Computed values

Task: estimate the r2SCAN meta-GGA result for Fe5As (Cmmm) (remark: doubtful: it relaxed to a cell whose proportions differ from the given one's by over 8%).
Answer: net moment 2.24 μB/atom

Task: estimate the HSE06 hybrid DFT result for a slab cut parallel to the (010) plane of chromium sesquioxide (≈8-Å-thick layer) (remark: not the ground state).
Answer: net moment 1.20 μB/atom

Q: What does r2SCAN meta-GGA give for a slab cut parallel to the (11-20) plane of CuFeSb (≈8-Å-thick layer)?
A: The net moment is 0.97 μB/atom.

Q: What does DFT (PBEsol) give for an elemental iron(10-10) slab (P6/mmm) (d_slab = 7.8 Å) (remark: doubtful)?
A: The net moment is 0.83 μB/atom.

Q: What does LDA+U give for TbRh2Ge2 (I4/mmm)?
A: The net moment is 1.24 μB/atom.
Measurements on it find a saturation moment per atom of 1.76 μB (in a saturating field, 1.5 K, extraction magnetometry).

Q: What does DFT-LDA give for Ba3MnSb2O6 (P-3m1)?
A: The net moment is 0.36 μB/atom.

Q: What does HSE06 hybrid DFT give for a Ta2Mn3Si(10-10) slab (P6_3/mmc) (d_slab = 8.3 Å) (remark: doubtful: the cells may be in different spin or electronic states, so their differences needn't come from the stated change)?
A: The net moment is 1.08 μB/atom.

Task: estimate the DFT (PBEsol) result for the (110) surface of CrIrAl2 (Fm-3m) (6.4 Å film).
Answer: net moment 0.86 μB/atom

Task: estimate the DFT (PBEsol) result for the (110) surface of L10 NiFe (P4/mmm) (3.5 Å film).
Answer: net moment 1.82 μB/atom

Task: estimate the r2SCAN meta-GGA result for a GdCu2Ge2(100) slab (I4/mmm) (d_slab = 8.1 Å).
Answer: net moment 1.51 μB/atom

Q: What does DFT (PBEsol) give for Fe5Pt5Pd2 (C2/m)?
A: The net moment is 1.40 μB/atom.

Q: What does r2SCAN meta-GGA give for the (110) surface of Cr5Ir (P4/mmm) (4.0 Å film) (remark: doubtful)?
A: The net moment is 0.44 μB/atom.